First-principles data

crystal  symmetry  case  functional  remark  result  measured
hexagonal FeCo  P-6m2, #187  (11-20) facet, 4.8 Å thin film  DFT (PBE)  doubtful  vacuum work function 4.30 eV  -
fergusonite YNbO4  C2/c  -  HSE06@PBE  -  calculated direct gap E_g,dir 5.755 eV  band gap = 4.56 eV (monoclinic fergusonite, powder, 300 K, diffuse reflectance)
CdZn2S3  P3m1  -  DFT (PBE)  -  cell length a 3.951 Å; unit-cell edge length c 19.58 Å  -
hexagonal close-packed magnesium  -  (10-10) facet, 11.0 Å thin film  PBE+D3(BJ)  -  vacuum work function 3.70 eV  Mg (hcp, P63/mmc): work function = 3.64 eV (photoelectric)
hexagonal Ti3S4  P6_3/m, #176  (0001) facet, 8.4 Å thin film  DFT (PBE)  doubtful: it includes the strain energy of another functional's geometry  γ_surf 0.93 J/m²  -
Ga2AlNP2  Imm2  (100) surface, 7.2 Å film  DFT (PBEsol)  -  average nearest-neighbor distance 2.109 Å; film thickness t from the outermost nuclear positions 6.078 Å; minimum atomic pair distance r_min 1.856 Å  -
orthorhombic tantalum pentoxide (Ta2O5)  Cmmm, #65  (010) facet, 6.5 Å thin film  HSE03  -  calculated energy band gap 3.15 eV  bulk Ta2O5 (phase not stated): band gap = 4.0 eV
monoclinic ordered SnS1.5Se0.5  C2/m, #12  free-standing 2D crystal, 1 layer thick  r2SCAN+D3(BJ)  -  effective mass of electrons 0.36 m_e  -
orthorhombic NbMoTaVS8  Pmmm, #47  -  DFT (PBE)  -  N(E) within ~0.4 eV of E_F 0.644 states/eV per atom; spin polarization ratio near the Fermi energy 12.96 %; max. atomic spin moment m_s 0.909 μB  -
trigonal InScAl4N6  P3m1, #156  -  DFT (PBEsol)  -  cell length a 3.237 Å; unit-cell edge length c 15.69 Å  -
monoclinic BiSbSeTe2  C2/m, #12  free-standing 2D crystal, 2 layers thick  PBE+D3(BJ)  -  ionization potential 4.92 eV  -
ordered BiSbTe0.5Se2.5  -  free-standing 2D crystal  PBE+D3(BJ)  -  E_vac − E_CBM 4.82 eV  -
rutile tin dioxide  P4_2/mnm, #136  (001) facet, 8.1 Å thin film  DFT (LDA)  -  E_vac − E_CBM 6.34 eV  SnO2 (P42/mnm): electron affinity = 5 eV
MgCdSTe  R3m  (11-20) surface, 4.3 Å film  DFT (PBEsol)  -  ionization potential 6.03 eV  -
GaInAsSb  P3m1  (11-20) surface, 8.6 Å film  DFT (PBE)  -  E_vac − E_CBM 3.57 eV  -
tetragonal Al3PAs2  I-4m2, #119  (100) facet, 6.0 Å thin film  DFT (PBE)  -  calculated direct gap E_g,dir 0.563 eV  -